Compound & Space group & Functional & Remark & Result & experiment \\
\hline
orthorhombic PbFeO(BO$_3$) & Pnma, no. 62 & DFT (LDA) & - & ΔH$_f$ -1.88 eV per atom & - \\
cubic Nd$_2$Zr$_2$O$_7$ & Fd$\bar{3}$m, no. 227 & DFT (LDA) & the highest polar mode's & TO phonon frequency at Γ 505 1/cm & - \\
Tl2Hg3S4 & C2/c & r²SCAN+rVV10 & - & lattice constant a 11.538 Å; lattice constant b 6.734 Å; c lattice constant 12.999 Å; angle between the a and c axes 114.91 degrees & - \\
cubic Ni$_2$MnIn & Fm$\bar{3}$m, no. 225 & vdW-DF2 & - & volume 15.1 Å3/atom & volume = 13.96 Å³/atom (diffraction) \\
tetragonal spinel ZnMn$_2$O$_4$ & - & revPBE+D3 & - & volume 10.9 Å3/atom & volume = 10.80 Å³/atom (diffraction) \\
orthorhombic Re$_2$P & Pnma, no. 62 & HSEsol & - & lattice constant a 5.480 Å; lattice constant b 2.916 Å; c lattice constant 9.947 Å & a = 5.54, b = 2.939, c = 10.04 Å (diffraction, on the paper's own axes) \\
rocksalt NaCl & - & DFT-PBE & - & longitudinal velocity of sound 4.51 km s⁻¹; transverse acoustic velocity 2.61 km s⁻¹; Debye temperature (Θ$_D$) 302 K & longitudinal speed of sound = 4.6 km/s (halite), transverse speed of sound = 2.58 km/s (halite), Debye temperature = 320 K (from elastic constants) \\
Heusler Cu$_2$MnIn & - & DFT (LDA) & - & lattice constant a 6.000 Å & a = 6.206 Å (L21, 298 K) \\